{"formula": "B₅PAs₄", "sg": "R3m, No. 160", "xc": "HSE", "theoretical smallest direct gap [eV]": 3.415, "hole mass (harmonic mean over directions) [m_e]": 0.242}
{"formula": "CaHfN₂", "sg": "P4/nmm, No. 129", "xc": "MGGAC", "theoretical smallest direct gap [eV]": 2.482}
{"formula": "PtHgF₆", "sg": "R3̄, No. 148", "case": "uniaxial strain ε = -1.6% along [0001]", "xc": "HSE", "theoretical smallest direct gap [eV]": 3.678, "energy relative to the unstrained cell [meV/atom]": 0.206, "uniaxial stress, positive in tension [GPa]": -0.351}
{"formula": "Si6CSn4Ge", "sg": "P1", "case": "at 2 GPa", "xc": "HSE", "theoretical smallest direct gap [eV]": 0.383}
{"formula": "PbZrO₃", "sg": "R3̄, No. 148", "xc": "N12-SX", "theoretical smallest direct gap [eV]": 4.882}
{"formula": "LaTiNO2", "sg": "I212121", "xc": "PBE0", "theoretical smallest direct gap [eV]": 3.040}
{"formula": "ordered HfMo₀.₅W₀.₅O₅", "sg": "Pm, No. 6", "case": "biaxial ε_∥ = -0.5%, (001) plane", "xc": "r²SCAN", "theoretical smallest direct gap [eV]": 1.452}
{"formula": "As2Se3S", "sg": "Cm", "case": "on the lattice of Sb2Se3S", "xc": "HSE06+D3", "theoretical smallest direct gap [eV]": 1.258}
{"formula": "Ga₂CS", "sg": "I4̄2d, No. 122", "case": "in the unit cell of Al₂CS", "xc": "HSEsol", "theoretical smallest direct gap [eV]": 2.338, "hole mass (harmonic mean over directions) [m_e]": 0.352}
{"formula": "Y₃InS₆", "sg": "Cmc2₁, No. 36", "case": "in the unit cell of Bi₃InS₆", "xc": "EV93", "theoretical smallest direct gap [eV]": 2.752}
{"formula": "C₆H₈N₁₀O₁₀", "sg": "P1̄, No. 2", "case": "biaxial ε_∥ = -1.6%, (010) plane", "xc": "PBEsol+D3(BJ)", "theoretical smallest direct gap [eV]": 2.468}
{"formula": "SbSc₃S₄Te₂", "sg": "Cm, No. 8", "xc": "M08-HX", "theoretical smallest direct gap [eV]": 5.115}
{"formula": "AgCN", "sg": "R3m, No. 160", "case": "biaxial ε_∥ = -1%, (112̄0) plane", "xc": "evGW0@r²SCAN", "theoretical smallest direct gap [eV]": 6.463}
{"formula": "C₁₀H₂I₂O₂S₂", "sg": "P2₁/c, No. 14", "case": "at 1.5 gigapascals", "xc": "r²SCAN+D4", "theoretical smallest direct gap [eV]": 0.856}
{"formula": "CTe₂", "sg": "P4₂/mnm, No. 136", "xc": "rev-vdW-DF2", "theoretical smallest direct gap [eV]": 1.425}
{"formula": "SrPbO₃", "sg": "R3̄c, No. 167", "case": "in the unit cell of SrTiO₃", "xc": "LAK", "theoretical smallest direct gap [eV]": 2.037, "lab value": "unstrained SrPbO3 (Pnma): band gap = 1.76 eV (optical)"}